CuRbSe4Sm2 (Cmcm) by DFT (PBE) => density 5.69 g/cc, energy above the lowest-energy combination of other phases -23 meV per atom
12R-Rb2LiFeF6 (R-3m) by r²SCAN+U (remark: the magnetic order is undecided) => maximum local magnetic moment 4.10 Bohr magnetons, Js 0.00 T, energy gain of the FM state over the most stable alternative spin configuration 0.0 meV per magnetic atom
ClCs2I3Pd (Amm2) by HSE06 hybrid DFT => calculated band-gap energy 1.96 eV
Ge2O6Zr (P-31m) by DFT (PBE) => magnetization M 0.00 Bohr magnetons per atom
Bi3Y4Zn2 (P63/mmc) by r2SCAN meta-GGA => density 7.42 g/cc, energy above the lowest-energy combination of other phases 41 meV per atom, energy of cohesion 3.78 eV/atom, D(EF) 0.26 per eV per atom
ClF7Ge2 (R3m) by r²SCAN+D4 => mean atomic volume 18.2 A^3/atom
β-Fe2O5P by r²SCAN+U => maximum local magnetic moment 3.79 Bohr magnetons, Js 0.00 T, energy gain of the FM state over the most stable alternative spin configuration -57.6 meV per magnetic atom; vs experiment: Fe2O5P (Pnma): ordered moment = 4.22 μB (for Fe, the larger of two iron sites, at 12.1 K)
Bi2Te3 (C2/m) by HSE06 hybrid DFT => calculated min. direct gap 0.66 eV; vs experiment: Bi2Te3 (R-3m): smallest direct gap = 0.18 eV
N3Na (C2/m) by HSE06 hybrid DFT => calculated min. direct gap 5.80 eV
F8Fe2LiNi (P-1) by r²SCAN+U => mean atomic volume 11.3 A^3/atom
Ag2PtBr4 (Cmce) by HSE06 hybrid DFT => calculated band-gap energy 2.51 eV
CuPr2Sb4 (P-4m2) by DFT (PBEsol) => mean atomic volume 26.1 A^3/atom
PdSiBr7 (P-1) by r2SCAN meta-GGA => mean atomic volume 33.5 A^3/atom
Ni2SiY2 (Immm) by r2SCAN meta-GGA => K0 105 GPa
ordered Cs1.4Rb0.6Se (I-4m2) by DFT (PBE) => magnetization M 0.00 Bohr magnetons per atom
Li3Si (Fm-3m) by r2SCAN meta-GGA => mean atomic volume 14.6 A^3/atom